WRu2Al (P4/mmm), (110) surface, 8.4 Å film by r2SCAN -> vacuum work function 4.9 eV
Co2Ni2GeSi3 (Fmm2), (110) surface, 6.6 Å film by HSE06 -> theoretical Eg 0.0 eV
LaCoAl (Pbcm), (100) surface, t_film = 5.6 Å by r2SCAN+rVV10 -> electronic DOS in a window of about ±0.2 eV centered on the Fermi energy 0.737 states/eV per atom
NaLi3PtO4 (Cm) by MACE-MPA-0 (machine-learned potential) -> average volume per atom 12 Å3/atom
Sr2Hf3S8 (C2/m), oxygen on the sulfur site (OS) (site 2 of 3), 1-in-16 replacement by M05-2X -> theoretical largest gap near EF 5.078 eV, theoretical gap between the highest occupied and lowest unoccupied levels 5.078 eV
YSc2N3 (P4/nmm) by MS-PBEl (remark: doubtful: it includes the strain energy of another functional's geometry) -> heat of formation -1.8 eV atom⁻¹
Mg2Sc2Ag3Zn (P-4m2) by PBEsol -> electronic DOS in a window of about ±0.4 eV centered on the Fermi energy 0.577 states/eV per atom, Voigt–Reuss–Hill shear modulus 33.31 GPa, aggregate Young's modulus Y (VRH) 87.91 GPa, elastic stiffness constant C11 140.4 GPa, elastic stiffness constant C12 32.32 GPa, elastic stiffness constant C13 70.41 GPa
RbCaVCl6 (P312), neutral native rubidium interstitial (Rb_i), 27 atoms per supercell by HSE06 (remark: doubtful) -> theoretical largest gap near EF 2.929 eV
Ti3Cu4Si2 (P-62m) by PET-MAD-S 1.6 (machine-learned potential) -> average volume per atom 13 Å3/atom
Nb5Ge (Cmmm), neutral missing germanium atom (VGe), Ge-rich limit, 24-atom supercell by SevenNet-0 (machine-learned potential) (remark: doubtful: it relaxed to a cell whose proportions differ from the given one's by over 8%) -> ΔEf 2.8 eV
Cd2MnSbO6 (C2/m), indium on the cadmium site (InCd), 1-in-8 replacement by DD-RSH-CAM (remark: not the ground state; doubtful: the cell's symmetry or starting geometry may have kept it from a lower structure) -> largest atomic spin magnetic moment 4.050 μ_B
Sr3PtAl3Sn2 (P-62m) by r2SCAN -> electronic DOS in a window of about ±0.4 eV centered on the Fermi energy 0.426 states/eV per atom
La4Ti3O12 (R-3), phosphorus on the oxygen site (PO) (4-fold site), 1-in-24 replacement by r2SCAN -> M_tot per cell 1 μ_B, largest atomic spin magnetic moment 0.529 μ_B
In2AlPAs2 (I-4m2) by PBEsol -> theoretical largest gap near EF 0.596 eV, theoretical gap between the highest occupied and lowest unoccupied levels 0.596 eV
HfTi4C2N3 (I4mm), niobium on the hafnium site (NbHf), 1-in-5 replacement by HSE06 -> electronic DOS in a window of about ±0.4 eV centered on the Fermi energy 0.247 states/eV per atom
ordered Ba0.5Sr0.5Tl2O2 (P2/m) by SevenNet-0+D3(BJ) (machine-learned potential) -> Voigt–Reuss–Hill shear modulus 9.07 GPa, aggregate Young's modulus Y (VRH) 24.97 GPa, highest phonon frequency at q = 0 for the cell used in the calculation 380.4 1/cm, E_mix (ref. SrTl2O2 and BaTl2O2, both R-3m) 8.402 meV atom⁻¹, Poisson's ratio (Voigt–Reuss–Hill average) 0.377
AuCu (Pm-3m) by HSE06 -> electronic DOS in a window of about ±0.4 eV centered on the Fermi energy 0.219 states/eV per atom
Co2LiGe (P4/mmm) by PBEsol -> average volume per atom 11 Å3/atom; vs experiment: Co2LiGe (Fm-3m): volume 11.41 Å³/atom (diffraction)
Y4PtAu3 (Pmm2), neutral Y vacancy (next to 5 Au and 2 Pt), 32-atom cell by r2SCAN -> mean radial displacement of the defect's first coordination shell (positive outward) 0.037 Å, largest host-atom relaxation distance 0.140 Å
ordered BaAl0.5Ga1.5Se4 (Pm) by AM05 (remark: doubtful: it includes the strain energy of another functional's geometry) -> E_mix (ref. BaGa2Se4 and BaAl2Se4, both Cccm) 0.328 meV atom⁻¹
anhydrous magnesium sulfate (I41/amd), (110) surface, t_film = 11.6 Å by HSE06 -> specific surface energy 0.4 J/m²
Ba4Ag3Cu (Pmm2) by vdW-DF2 -> electronic DOS in a window of about ±0.4 eV centered on the Fermi energy 0.781 states/eV per atom
RuCuGa2 (P4/mmm) by WC -> electronic DOS in a window of about ±0.2 eV centered on the Fermi energy 0.308 states/eV per atom, mean carrier speed at the Fermi energy 6.298 10⁵ m/s
Pd4Au5 (I4/mmm), (100) surface, 8.5 Å film by HSE03 -> theoretical Eg 0.0 eV